## Ag7Zr6F31 (R-3), -1% uniaxial strain along [11-20]
r2SCAN meta-GGA results
mean electron mass: 0.76 m_e

## orthorhombic Y2Fe2In (Cmmm, #65), (010) plane strained biaxially by -1.6%
optPBE-vdW results
density of states within about 0.2 eV of the Fermi level: 0.999 states/eV per atom
energy relative to the unstrained cell: 4.950 meV/atom
mean in-plane stress, positive in tension: -2.279 GPa

## monoclinic Hf2Mo (C2/m, #12), same cell size and shape as Ti2Mo
BLYP results
density of states within about 0.2 eV of the Fermi level: 0.842 states/eV per atom

## monoclinic C4H10F4GeS2 (P21/c, #14)
HISS results
theoretical smallest direct gap: 6.573 eV

## C4H6N4O3S2 (P-1), at 2 GPa
r2SCAN+D3(BJ) results
remark: doubtful
hole mass (harmonic mean over directions): 4.909 m_e

## YBiCu2Te4 (P2/m)
GW (G₀W₀@HSE06) results
theoretical band gap: 1.8 eV

## cubic NiAu (Pm-3m, #221), same cell size and shape as PdAu
BEEF-vdW results
density of states within about 0.2 eV of the Fermi level: 1.677 states/eV per atom
mean Fermi velocity: 1.947 10⁵ m/s
spin polarisation near the Fermi level: -73.41 %
largest spin moment on one atom: 0.373 μB

## monoclinic C6H3Cl3 (C2/c, #15), pressure: 4 GPa
r2SCAN+D3(BJ) results
mean electron mass: 2.19 m_e

## hexagonal Cs4Rb2SbP (P-6m2, #187)
r2SCAN meta-GGA results
bulk modulus: 11 GPa

## orthorhombic Pb2Al2O5 (Immm, #71)
DFT (PBEsol) results
mean electron mass: 0.68 m_e

## rhombohedral IrCo4Ni2 (R3m, #160), (0001) plane strained biaxially by -2%
BEEF-vdW results
net moment: 1.2 μB/atom

## NaHSe (Cc)
DFT (PBEsol) results
remark: without LO-TO splitting
top optical phonon: 2272 cm-1

## ferroelectric LiTaO3 (R3c)
HSE06 hybrid DFT results
theoretical band gap: 5.3 eV
measured: band gap = 4.53 eV (powder, diffuse reflectance)

## monoclinic Mo4Se2TeS5 (Cm, #8)
rVV10 results
lowest optical phonon at the zone centre (negative if imaginary): 98.17 cm⁻¹

## tetragonal TiTa5Al2 (P-4m2, #115), same cell size and shape as TiMo5Al2
AM05 results
density of states within about 0.2 eV of the Fermi level: 1.200 states/eV per atom

## hexagonal TiPdNiAl (P-6m2, #187), (10-10) plane strained biaxially by +2%
PET-OMat-S (machine-learned potential) results
volume: 15 Å³/atom

## monoclinic Ge2H2Cl4 (P21/c, #14)
DFT-LDA results
volume: 20 Å³/atom

## triclinic C4H8N10O8 (P-1, #2)
rev-vdW-DF2 results
theoretical band gap: 2.6 eV

## La3RhSe2 (I4/mmm)
DFT (PBEsol) results
energy of formation: -1.5 eV/atom

## tetragonal SrCaMgAl7 (P-4m2, #115), pressure: 8 GPa
MVS results
theoretical band gap: 0.0 eV

## CrRh2Pb (I4/mmm), on the lattice of CrRh2Sn
DFT-LDA results
net moment: 0.0 μB/atom

## monoclinic Pd2SnS6 (C2/m, #12), same cell size and shape as Pd2GeS6
HSE06+D3(BJ) results
theoretical band gap: 1.2 eV

## trigonal Cr6O (P-31m, #162)
PET-OMat-S (machine-learned potential) results
remark: without LO-TO splitting
top optical phonon: 245 cm-1

## tetragonal Hf2FeIr (P4/mmm, #123)
MACE-MPA-0 (machine-learned potential) results
bulk modulus: 155 GPa

## NbOBr2 (C2)
r2SCAN+D3(BJ) results
remark: doubtful
hole mass (harmonic mean over directions): 8.297 m_e

## rhombohedral Fe4CoAl2 (R-3m, #166)
DFT-LDA results
energy of formation: -0.3 eV/atom

## rhombohedral Cd2Mg5S4Se3 (R3m, #160)
r2SCAN meta-GGA results
energy of formation: -1.3 eV/atom

## hexagonal Ga2GeN (P63/mmc, #194), pressure: 6 GPa
DFT (PBEsol) results
theoretical band gap: 0.0 eV

## tetragonal VFe2Ni3 (P4/mmm, #123), (001) plane strained biaxially by +2.4%
MACE-MPA-0 (machine-learned potential) results
energy relative to the unstrained cell: 11.81 meV/atom
mean in-plane stress, positive in tension: 6.313 GPa

## monoclinic Lu3S4 (C2/m, #12)
r2SCAN meta-GGA results
density of states within about 0.2 eV of the Fermi level: 0.231 states/eV per atom

## orthorhombic Y4CdAuZn2 (Pmm2, #25)
BLYP results
remark: doubtful: it includes the strain energy of another functional's geometry
energy of formation: -0.5 eV/atom

## tetragonal W3Pt2Ni (P4/mmm, #123)
PET-OMat-S (machine-learned potential) results
remark: without LO-TO splitting
top optical phonon: 203 cm-1